Calculated properties

- Ca3InO in Pm-3m: SOGGA11 DOS near EF (about ±0.4 eV) 0.548 states/eV per atom
- Hf2ZrIr6Pt3 in C2/m, -1.5% biaxial strain in the (001) plane: GGA-PBEsol lowest zone-centre optic mode frequency (negative when imaginary) 92.93 cm^-1
- HW in P6_3/mmc, -1.5% (0001) biaxial strain: HISS+SOC DOS near EF (about ±0.2 eV) 0.222 states/eV per atom, mean carrier speed at the Fermi energy 4.673 10⁵ m/s, E(ε) − E(0) 8.082 meV/atom, average of the two in-plane principal stresses (tension taken as positive) -10.43 GPa
- STi2 in P-3m1: r2SCAN+SOC DOS near EF (about ±0.2 eV) 0.417 states/eV per atom
- AuPd2 in I4/mmm: PET-OMat-S (machine-learned potential) volume per atom 16.1 Å³/atom
- Se2SnZn in Pmmn: sX-LDA calculated lowest direct bandgap 0.978 eV, median photon energy hν for optical transitions 3.159 eV
- Pb4SeSnTe4 in C2/m: GGA-PBEsol E_f -0.39 eV atom⁻¹
- CrGaRu2 in Fm-3m: r²SCAN DOS near EF (about ±0.2 eV) 1.083 states/eV per atom, mean carrier speed at the Fermi energy 1.909 10⁵ m/s, spin polarization P close to the Fermi level 77.29 %, largest atomic spin magnetic moment 1.951 Bohr magnetons
- As2GaIn2N in I-4m2: PET-MAD-S 1.6 (machine-learned potential) volume per atom 21.8 Å³/atom
- AlBaPdSi2 in I-4m2: GGA-PBEsol elastic stiffness c33 142.8 GPa, elastic stiffness c44 61.36 GPa, Drude plasma energy ħω_p averaged over directions 4.074 eV, intraband plasma energy for polarisation parallel to the basal plane 4.468 eV, free-carrier plasma energy in the c direction 3.140 eV, directionally averaged resistivity–mean free path product 20.86 10⁻¹⁶ Ω m²
- C2GeSbTi4 in P-6m2: GGA-PBEsol (remark: without LO-TO splitting) ω_max(Γ) 626 cm^-1
- Na2YInI6 in R3: SCAN+rVV10 volume per atom 39.9 Å³/atom
- CdGeLi2S2Se2 in C2: r²SCAN (remark: without LO-TO splitting) ω_max(Γ) 382 cm^-1
- CGeSi4 in P3m1: GGA-PBEsol bulk modulus B0 100 GPa
- MoPtRh in I4mm: r²SCAN E_f -0.27 eV atom⁻¹
- HgPb3Sn2Te6 in Amm2: GGA-PBEsol E_f -0.27 eV atom⁻¹
- Al5W in R32, +2.4% uniaxial deformation along [1-100]: HSE volume per atom 15.4 Å³/atom
- Sc4InN5 in I4/m: PET-OMAD-S (machine-learned potential) bulk modulus B0 197 GPa
- CaHgZnS3 in P3m1: GGA-PBEsol (remark: without LO-TO splitting) ω_max(Γ) 335 cm^-1
- CsF6Fe in R-3m: HSE E_f -2.19 eV atom⁻¹
- 4H-S2Sn, -1.2% uniaxial deformation along [11-20]: r2SCAN+D3(BJ) E(ε) − E(0) 1.375 meV/atom, axial stress under uniaxial loading (tensile positive) -1.564 GPa
- O6TaYZr in P4_2nm: r²SCAN directionally averaged hole effective mass (harmonic mean) 2.294 m₀
- As2Cd in I4_122: HSE lowest zone-centre optic mode frequency (negative when imaginary) 52.99 cm^-1
- ordered Sn0.5Ge0.5C3 in P3m1: PET-MAD-S 1.6 (machine-learned potential) (remark: without LO-TO splitting) ω_max(Γ) 1206 cm^-1
- AlPtTi in P6_3/mmc, +2.4% uniaxial deformation along [11-20]: r²SCAN average strain perpendicular to the loading direction -0.745 %
- In2S8Zn5 in I-4m2: PBEsol+D3 directionally averaged hole effective mass (harmonic mean) 0.512 m₀
- Al2NP in Pmn2_1, +2% (001) biaxial strain: r2SCANh calculated lowest direct bandgap 1.167 eV
- S6SnTiZr in P3m1, -2% uniaxial deformation along [11-20]: rVV10 volume per atom 21.9 Å³/atom
- InTe in Immm: r²SCAN volume per atom 30.1 Å³/atom; vs lab value: InTe (Fm-3m): volume = 29.22 Å³/atom (diffraction)
- LaCuAs2 in R-3m: LDA (remark: doubtful: it includes the strain energy of another functional's geometry) E_f -0.57 eV atom⁻¹
- CsKZrF6 in P312, -1.5% biaxial strain in the (10-10) plane: r²SCAN (remark: without LO-TO splitting) ω_max(Γ) 568 cm^-1
- Cl2INa in C2/c: LDA bulk modulus B0 25 GPa